Benchmark for K7SrY2B15O30 (R32)

Volume. Measurements give 13.83 Å³/atom (296 K, diffraction). Calculations give 13.9 Å³/atom with DFT (r2SCAN).